DFT results

aluminium (Fm-3m) by PBE+D3(BJ) => elastic constant C44 44.64 GPa, Poisson's ratio (Hill average) 0.302, longitudinal speed of sound in a polycrystal 7.047 km/s, transverse speed of sound in a polycrystal 3.752 km/s, elastic Debye temperature 497.1 K; vs experimental value: C44 = 28.4 GPa (cubic, single crystal), Poisson's ratio = 0.34, longitudinal speed of sound = 6.26 km/s (293 K, isotropic solid), transverse speed of sound = 3.04 km/s (polycrystal, 295 K), Debye temperature = 428 K (low-temperature value)